Computed values

Q: What does DFT-LDA give for the neutral Si vacancy (next to 3 Si and 1 Sn) in Si3Ge2Sn in P3m1 (supercell of 24 atoms)?
A: The density of states within about 0.4 eV of the Fermi level is 0.274 states/eV per atom.

Q: What does PET-OMat-S (machine-learned potential) give for a (010)-oriented surface of Rb2Pd3Se4 in Fddd (film thickness 5.7 Å)?
A: The surface energy is 0.57 J/m².

Task: estimate the DFT (PBEsol) result for a neutral C vacancy in Hf3CN2 in P21/m (24-atom cell, from the pure elements).
Answer: defect formation energy 2.08 eV

Q: What does HSE03 give for a (010)-oriented surface of Sc2TiSiO7 in Cm (film thickness 8.7 Å)?
A: The ionization potential is 7.30 eV.

Task: estimate the r2SCAN+D3(BJ)-ATM result for a (0001)-oriented surface of hexagonal La2O3 (film thickness 18.6 Å).
Answer: calculated band gap 4.35 eV
In the lab, bulk La2O3 (P-3m1) shows a band gap of 5.4 eV.

Task: estimate the SevenNet-l3i5 (machine-learned potential) result for Zn2SeS in P-4m2.
Answer: shear modulus (Hill average) 25.52 GPa, Young's modulus (Hill average) 67.69 GPa, elastic constant C11 106.2 GPa, elastic constant C12 33.83 GPa, elastic constant C13 54.49 GPa and elastic constant C33 86.09 GPa

Task: estimate the DFT (PBE) result for YSc5N6 in P-3m1.
Answer: density of states within about 0.4 eV of the Fermi level 0.036 states/eV per atom

Task: estimate the DFT (PBE) result for the neutral As vacancy in GaAlAsSb in R3m (28-atom host supercell, chemical potentials taken from the elemental phases).
Answer: defect formation energy 2.95 eV

Q: What does DFT (PBEsol) give for GaAlB2N4 in Cm?
A: The shortest distance between two atoms is 1.517 Å.

Task: estimate the DFT (PBEsol) result for CaIn in I4/mmm.
Answer: lattice constant a 7.252 Å, lattice constant c 8.308 Å, density 4.710 g/cm³, mean distance to the nearest neighbour 3.246 Å and mean distance from Ca to its 12 nearest neighbours 3.422 Å

Task: estimate the DFT (PBEsol) result for ZrSiO4 in P2.
Answer: mean electron mass 0.62 electron masses

Q: What does DFT (PBE) give for Al2AsSb in R3m?
A: The calculated band gap is 0.48 eV.

Q: What does HSE06@PBE give for the (11-20) surface of GaAlO3 in R3c (7.4 Å film)?
A: The calculated band gap is 3.80 eV.
Experimentally, GaAlO3 (alloy, R-3c) has a band gap of 6.45 eV (film, XPS energy-loss onset).

Task: estimate the DFT (PBE) result for NiAg in P-6m2.
Answer: calculated band gap 0.00 eV

Task: estimate the DFT-LDA result for WC-type NbN.
Answer: density of states within about 0.4 eV of the Fermi level 0.138 states/eV per atom

Q: What does DFT (PBEsol) give for Sr4AlGaTa2O12 in P4/m?
A: The density is 6.882 g/cm³, the mean distance to the nearest neighbour is 2.085 Å, the lattice constant a is 5.508 Å, the lattice constant c is 7.963 Å, the mean distance from Ga to its 6 nearest neighbours is 2.003 Å and the mean distance from Al to its 6 nearest neighbours is 1.941 Å.

Q: What does PBE+D3 give for LiAuAsCl in Pmmn?
A: The density of states within about 0.4 eV of the Fermi level is 0.205 states/eV per atom.

Q: What does DFT (PBEsol) give for an As-for-Te substitution (site 3 of 6) in a sheet of BiSb3Te6 (substitution level 1/18)?
A: The substitution energy is 0.69 eV.

Q: What does DFT (PBEsol) give for a (11-20)-oriented surface of FeCoPt in P3m1 (film thickness 4.0 Å)?
A: The density of states within about 0.2 eV of the Fermi level is 1.357 states/eV per atom, the spin polarisation near the Fermi level is -64.20 % and the largest spin moment on one atom is 2.939 μB.

Task: estimate the optB88-vdW result for Hf2ZrC3 in P-3m1.
Answer: calculated band gap 0.00 eV

Task: estimate the DFT (PBEsol) result for LaScAlGaO6 in R3.
Answer: density 5.799 g/cm³, mean distance to the nearest neighbour 1.981 Å, lattice constant a 5.310 Å, lattice constant c 13.25 Å, mean distance from Al to its 6 nearest neighbours 1.919 Å and mean distance from Sc to its 6 nearest neighbours 2.153 Å

Q: What does WC give for Sr2Cu3O5 in Immm (remark: doubtful: it includes the strain energy of another functional's geometry)?
A: The energy of formation is -1.51 eV per atom.

Task: estimate the DFT (PBEsol) result for Ge substituting for Al (4-fold site) in SrAl4 in I4/mmm (1 in 20).
Answer: substitution energy -0.09 eV

Task: estimate the AM05 result for the (11-20) surface of YInTeSe in R3m (4.2 Å film).
Answer: electron affinity 3.02 eV